Computed values

1. monoclinic Bi2Sb2STe5 (P2/m, No. 10): r2SCAN+D3(BJ) volume 32.5 Å³/atom
2. orthorhombic LaTaO4 (Cmc2_1, No. 36), -1.5% strain applied along the [100] axis: vdW-DF3-opt2 calculated band gap 3.58 eV
3. tetragonal SmAsO4 (I4_1/a, No. 88), (001) biaxial strain, ε = +0.8%: PET-OMat-S (machine-learned potential) energy relative to the unstrained cell 1.303 meV/atom, mean in-plane stress, positive in tension 2.030 GPa
4. tetragonal CsO2, (001) biaxial strain, ε = +1.2%: PET-OMat-S (machine-learned potential) volume 25.3 Å³/atom [experiment: unstrained CsO2 (I4/mmm): volume 24.55 Å³/atom (diffraction)]
5. orthorhombic La2Ni4RhB4 (Fmmm, No. 69): DFT-PBEsol calculated band gap 0.00 eV
6. orthorhombic CuCo5 (Cmmm, No. 65), (100) biaxial strain, ε = +2.25%: MVS density of states within about 0.2 eV of the Fermi level 0.888 states/eV per atom, spin polarisation near the Fermi level -72.03 %, largest spin moment on one atom 1.983 μB
7. monoclinic Mg8Cu5AuGe2 (C2/m, No. 12), at 4 gigapascals: BEEF-vdW calculated band gap 0.00 eV
8. tetragonal TiVSi (P4/nmm, No. 129): LAK volume 14.8 Å³/atom
9. rhombohedral Mo2SnGe (R3m, No. 160): DFT-PBEsol formation energy 0.22 eV/atom
10. monoclinic C6H4N2Se (P2_1/c, No. 14), at 1.5 gigapascals: r2SCAN+D3(BJ) (remark: doubtful: two programs disagree under rVV10) hole mass (harmonic mean over directions) 5.322 m_e
11. orthorhombic YGe3 (Cmcm, No. 63), (100) biaxial strain, ε = +2%: hybrid DFT (HSE06) calculated band gap 0.00 eV
12. rhombohedral Nb2GaAl3 (R-3m, No. 166): DFT (r2SCAN) bulk modulus 151 GPa
13. Co3CuAl4 (P4/mmm), +2.4% uniaxial strain along [100]: OFR2 calculated band gap 0.00 eV
14. rhombohedral Ga5N2PSb2 (R3m, No. 160): DFT-PBEsol volume 19.4 Å³/atom
15. Nb4Ir3Pt (P2/m), at 7.5 GPa: PET-MAD-S 1.6 (machine-learned potential) volume 15.5 Å³/atom
16. tetragonal CdSn4Se5 (I4/mmm, No. 139): PET-OMat-S (machine-learned potential) shear modulus (Hill average) 19.14 GPa, Young's modulus (Hill average) 50.15 GPa, elastic constant C11 71.82 GPa, elastic constant C12 44.39 GPa, elastic constant C13 14.00 GPa, elastic constant C33 107.5 GPa